Computed values

Q: What does DFT-PBE give for MnB4 (manganese boride) (space group Pnnm) (without spin polarization)?
A: The density of states within about 0.4 eV of the Fermi level is 0.337 states/eV per atom and the energy relative to the ferromagnetic start is 40.26 meV per Mn atom.

Q: What does DFT-PBEsol give for intermetallic FeCo3 (space group P-6m2)?
A: The density of states within about 0.4 eV of the Fermi level is 1.214 states/eV per atom, the spin polarisation near the Fermi level is -28.32 % and the largest spin moment on one atom is 2.135 μB.

Task: estimate the DFT (LDA) result for GeSiCSn (space group P3m1).
Answer: density of states within about 0.4 eV of the Fermi level 0.186 states/eV per atom

Task: estimate the WC result for ordered NbAs0.5P0.5 (space group Cm) (under uniaxial strain of +1.6% in the [100] direction).
Answer: density of states within about 0.4 eV of the Fermi level 0.299 states/eV per atom

Q: What does DFT-PBE give for Nb2CN (space group Imma) (ε = +1% along [100], all other strain components zero) (remark: doubtful)?
A: The density of states within about 0.4 eV of the Fermi level is 0.445 states/eV per atom.

Experimentally, PdCrO2 (R-3m) has an ordered moment of 2.2 μB (for Cr, at 2 K, by neutron diffraction, on a single crystal).
Task: estimate the DFT-PBEsol result for PdCrO2 (palladium chromium oxide) (space group C2/m) (+1% equibiaxial strain in (001)).
Answer: density of states within about 0.4 eV of the Fermi level 0.318 states/eV per atom, largest spin moment on one atom 2.564 μB, energy relative to the unstrained cell 1.468 meV/atom and mean in-plane stress, positive in tension 2.505 GPa

Task: estimate the DFT (LDA) result for intermetallic Ba4Bi3 (space group I-43d) (remark: doubtful).
Answer: density of states within about 0.4 eV of the Fermi level 0.615 states/eV per atom

Q: What does DFT-r2SCAN give for NbO2 (niobium oxide) (space group C2/m) (using the VO2 cell parameters)?
A: The density of states within about 0.4 eV of the Fermi level is 0.118 states/eV per atom.

Q: What does DFT-PBE give for intermetallic HfZrTi2W8 (space group P3m1) (-1.2% equibiaxial strain in (0001))?
A: The density of states within about 0.4 eV of the Fermi level is 0.592 states/eV per atom, the energy relative to the unstrained cell is 6.064 meV/atom and the mean in-plane stress, positive in tension is -4.557 GPa.

Task: estimate the DFT-PBE result for V2TaNbO8 (space group Immm) (+1.6% uniaxial strain along [001], other dimensions held).
Answer: density of states within about 0.4 eV of the Fermi level 0.510 states/eV per atom, spin polarisation near the Fermi level 87.94 %, largest spin moment on one atom 1.693 μB, energy relative to the unstrained cell 2.751 meV/atom and uniaxial stress, positive in tension 5.294 GPa

Task: estimate the DFT-r2SCAN result for Si2CGe (space group Cm).
Answer: density of states within about 0.4 eV of the Fermi level 0.106 states/eV per atom

Q: What does DFT-PBE give for Hf4AlN3 (hafnium aluminum nitride) (space group P6_3/mmc)?
A: The density of states within about 0.4 eV of the Fermi level is 0.240 states/eV per atom.

Task: estimate the DFT-PBE result for WReS3Se (space group P3m1).
Answer: density of states within about 0.4 eV of the Fermi level 0.406 states/eV per atom

Q: What does GFN1-xTB (tight binding) give for Mo3ReS8 (molybdenum rhenium sulfide) (space group Imm2) (under uniaxial strain of +0.75% in the [100] direction) (remark: doubtful: it relaxed to a cell whose proportions differ from the given one's by over 8%)?
A: The density of states within about 0.4 eV of the Fermi level is 0.227 states/eV per atom, the energy relative to the unstrained cell is 0.377 meV/atom and the uniaxial stress, positive in tension is 0.833 GPa.

Q: What does DFT-r2SCAN give for Sc2TaNbN4 (scandium tantalum niobium nitride) (space group P3m1) (external pressure of 10 GPa)?
A: The density of states within about 0.4 eV of the Fermi level is 0.101 states/eV per atom.

Q: What does DFT-PBE give for Hf2Zr3VN6 (space group C2) (+3% uniaxial strain along [010])?
A: The density of states within about 0.4 eV of the Fermi level is 0.369 states/eV per atom.